Computed values

crystal & symmetry & case & functional & remark & computed minimum vertical band gap [eV] & measured \\
\hline
InS & Pnnm, no. 58 & starting from the P21/c structure & HSE06@PBE & - & 2.444 & smallest direct gap = 2.45 eV (single crystal, 290 K, electroreflectance) \\
Ta₃VO₁₀ & Pm, no. 6 & (100) plane strained biaxially by +1.5% & r²SCANh & - & 2.656 & - \\
Mg₃PCl₃ & Pm-3m, no. 221 & - & PBE0 & - & 4.064 & - \\
RbAuSe & Cmcm, no. 63 & biaxially strained by +2.4% in the (100) plane, cell otherwise fixed & GW (G0W0@PBEsol) & - & 3.149 & - \\
Na2H2SbBr & Pm & on the lattice of Na2H2SbCl & DFT-PBE & - & 0.785 & - \\
Mg2GeSiO6 & Cc & - & DFT-r2SCAN & - & 4.154 & - \\
cubic SrTiO₃ & Pm-3m, no. 221 & (001) plane strained biaxially by -1.6% & DFT-HSE06 & - & 3.661 & unstrained SrTiO3 (perovskite, Pm-3m): smallest direct gap = 3.75 eV (ellipsometry) \\
In₃Al₃P₄As₂ & Cm, no. 8 & lattice parameters set to In₃Ga₃P₄As₂ values & DFT-PBEsol & - & 1.030 & - \\
PbBi₂SnO₆ & R32, no. 155 & under 6 GPa & DFT-HSE06 & - & 1.786 & - \\
Sr2ZrTiO6 & P4/mmm & at 6 GPa & DFT-r2SCAN & - & 2.586 & - \\
InGaS2 & I222 & on the lattice of InGaSe2 & DFT-PBEsol & - & 0.269 & - \\
cubic perovskite PbSnO₃ & - & - & GW (G0W0@PBE) & - & 3.915 & PbSnO3 (Fd-3m): band gap = 2.8 eV (powder, UV-vis diffuse reflectance) \\
Sb2ScAlO6 & C2/m & - & DFT-PBEsol & - & 1.705 & - \\
Pb2ZrTiO6 & Amm2 & - & revPBE & - & 2.354 & - \\
ordered GaSe₀.₇₅S₀.₂₅ & P3m1, no. 156 & - & optB88-vdW & - & 0.810 & - \\
CrO3 & Ama2 & +1.5% uniaxial strain along [001] & DFT-HSE06 & doubtful: the step to a band edge, which was taken from another method's bands, may not hold here & 3.341 & unstrained CrO3 (Ama2): optical gap = 2.0 eV \\
Ba₂CaWO₆ & I4/m, no. 87 & (110) plane strained biaxially by -4.5% & DFT-PBEsol & - & 3.023 & unstrained Ba2CaWO6 (I4/m): band gap = 3.6 eV (powder, diffuse reflectance) \\
LaBiIn2O6 & P-3m1 & - & r²SCAN+D3(BJ) & - & 2.873 & - \\
B1 MgS & - & - & DFT-PBEsol & - & 3.499 & - \\
ordered GeS₀.₁₂₅Se₀.₅Te₀.₃₇₅ & Pm, no. 6 & - & rVV10 & - & 0.463 & - \\
ordered Na₀.₅Li₂.₅P & P3m1, no. 156 & - & HSE06@PBE & - & 2.441 & - \\
SnSi₅C₆ & Cm, no. 8 & ε_[001] = +0.75%, uniaxial & HSE06@PBE & - & 3.289 & - \\
WO₃ & Pm-3m, no. 221 & (001) plane strained biaxially by -0.5% & DFT-PBE & - & 1.655 & unstrained WO3 (P21/c): smallest direct gap = 3.5 eV (direct optical gap, photoelectrochemical) \\
Be₂MgZn₂O₅ & Cm, no. 8 & - & DFT-PBEsol & - & 2.293 & - \\
Li₂CuClBr₂ & P3m1, no. 156 & - & GW (G0W0@PBE) & - & 3.569 & - \\
SnSe₂ & - & nanosheet, strained +1% along both in-plane axes & RPBE & - & 1.239 & - \\
NaBiTe₂ & I4₁/amd, no. 141 & - & DFT-HSE06 & - & 0.765 & - \\
Cs₂CdPbBr₆ & P4/mmm, no. 123 & (100) plane strained biaxially by +3% & HSE06@PBE & - & 2.631 & - \\
Li₇TaO₆ & R3, no. 146 & ε_[0001] = -0.5%, uniaxial & vdW-DF2 & - & 4.796 & - \\
ordered W₀.₅Mo₀.₅S₁.₅Se₀.₅ & P3m1, no. 156 & under +6.75% shear between [1-100] and [11-20] & PBE+D3(BJ) & - & 1.612 & - \\
Rb₂CaHfSe₄ & C2/m, no. 12 & - & HSE06@PBE & - & 2.028 & - \\
ordered GaTe₀.₅Se₀.₅ & P3m1, no. 156 & - & PBE0@PBE & - & 1.789 & GaTe0.5Se0.5 (alloy, monoclinic, C2/m): band gap = 1.8 eV (nanostructure, photoluminescence) \\